Calculated properties

Task: estimate the r2SCAN+D4 result for A15 V3Ge (Pm-3n).
Answer: formation energy from the elements -0.40 eV/atom
As measured, it has a formation enthalpy of -141.2 kJ/mol, or -0.3659 eV/atom (cubic, 298 K).

Q: What does r2SCANh give for α-KYbW₂O₈?
A: The theoretical smallest valence-to-conduction band separation at the same k-point is 3.31 eV.

Q: What does BLYP give for wolframite-type NiWO₄?
A: The cell parameter a is 4.667 angstrom, the b lattice parameter is 5.785 angstrom, the c lattice constant is 5.008 angstrom and the unit-cell angle β is 90.18 °.
In the lab, it shows a = 4.599, b = 5.664, c = 4.91 Å (powder X-ray diffraction, on the paper's own axes).

Q: What does r2SCAN+U, harmonic give for Cr2O3 (R-3c) (remark: without LO-TO splitting)?
A: The maximum zone-center phonon frequency (no LO-TO splitting) is 678 1/cm.

Q: What does r2SCAN give for NiCr2O4 (Fd-3m)?
A: The m_spin(Ni) is 1.57 μ_B and the m_spin(Cr) is 2.37 μ_B.
As measured, NiCr2O4 (Fddd) has an ordered moment of 1.83 μB (for Ni, 2 K, neutron powder diffraction) and an ordered moment of 1.49 μB (for Cr, 2 K, neutron powder diffraction).

Q: What does OFR2 give for L21 Ni₂MnGa?
A: The m_spin(Ni) is 0.43 μ_B and the m_spin(Mn) is 3.37 μ_B.
In the lab, Ni2MnGa (Fm-3m) shows an ordered moment of 0.24 μB (L2_1, for Ni, extrapolated to 0 K by fit, polarised neutron scattering) and an ordered moment of 3.05 μB (for Mn, 220 K, powder neutron diffraction).

Q: What does PBE0 give for EuCdGeSe₄ (Ama2, no. 40) (on the r2SCAN+rVV10 structure)?
A: The theoretical energy gap is 2.27 eV.
When it is measured, the band gap is 2.25 eV (orthorhombic).

Task: estimate the r2SCAN0 result for Be₃Al₂Si₆O₁₈ beryl (remark: of the electrons alone, at long wavelengths).
Answer: index of refraction (n) 1.53 and birefringence 0.00171
In the lab, Be3Al2Si6O18 (P6/mcc) shows a refractive index of 1.575 (beryl, single crystal, at 589 nm, mean index, emerald variety) and a size of the birefringence of 0.006 (beryl, aquamarine and emerald).

Task: estimate the MS2 result for Cs2AgBiCl6 double perovskite (Fm-3m).
Answer: bulk modulus K 27 GPa

Q: What does HSE06 give for Ba8Sn4S15 (Pca21)?
A: The formation energy from the elements is -1.63 eV/atom.

Task: estimate the r2SCAN+D3 result for NaBrO₃ (P2₁3, no. 198).
Answer: isotropic shear modulus 20.1 GPa, Young's modulus of a randomly oriented polycrystal 50.8 GPa, isotropic Poisson's ratio 0.263, elastic stiffness coefficient c11 68.6 GPa, elastic stiffness coefficient c12 19.3 GPa and elastic stiffness coefficient c13 19.3 GPa
In experiments on it, the shear modulus is 16.69 GPa (cubic, single crystal, 300 K, Hill average of single-crystal constants, adiabatic, ultrasonic pulse), the Poisson's ratio is 0.265 (cubic, single crystal, 298 K, Hill average of single-crystal constants, adiabatic, ultrasonic pulse), the C11 is 54.5 GPa (cubic, single crystal, 298 K) and the C12 is 19.1 GPa (cubic, single crystal, 298 K).

Q: What does revPBE+D3 give for Pb₂MnO₄ (P4̄2₁c, no. 114) (remark: in its own antiferromagnetic order)?
A: The magnetic moment per atom is 0.00 μB/atom.